First-principles data

| Formula | Space group | System | Functional | Volume [Å³ per atom] | experiment |
|---|---|---|---|---|---|
| Co2Mo | Immm | +2% equibiaxial strain in (001) | PET-OMat-S (machine-learned potential) | 12.5 | - |
| InPO4 | I-4 | - | WC | 15.9 | InPO4 (Cmcm): volume = 11.75 Å³/atom (diffraction) |
| Ca3GeO5 | P-43m | - | LDA | 13.8 | - |
| AlKTe2 | I4/mcm | - | BEEF-vdW | 34.1 | - |
| Zn4CuIr | P4/mmm | - | BLYP | 18.1 | - |
| Hg2MgTe3 | Imm2 | - | PBEsol+D3(BJ) | 33.3 | - |
| AlZnPt2Sr | I-4m2 | - | r2SCAN | 19.7 | - |
| CuTi2Zr | P4/mmm | - | r2SCAN | 17.2 | - |
| Ca4Po3Te | Pm-3m | +3.6% biaxial strain in the (001) plane | r2SCAN | 36.4 | - |
| InSc3N4 | Pm-3m | - | optB86b-vdW | 11.7 | - |
| P2SSe2 | C2/m | - | r2SCAN+D3(BJ) | 22.0 | - |
| ScHfZn4 | P4/mmm | - | AM05 | 16.3 | - |
| Zn4SSe2Te | P-4m2 | - | r2SCAN+D4 | 23.0 | - |
| AlB2-type manganese diboride | P6/mmm | - | HSE06 | 8.3 | volume = 7.93 Å³/atom (diffraction) |
| CdZn3SSe2Te | P1 | - | r2SCAN | 24.7 | - |
| Al4NPAs2 | P-42m | - | PBEsol | 18.4 | - |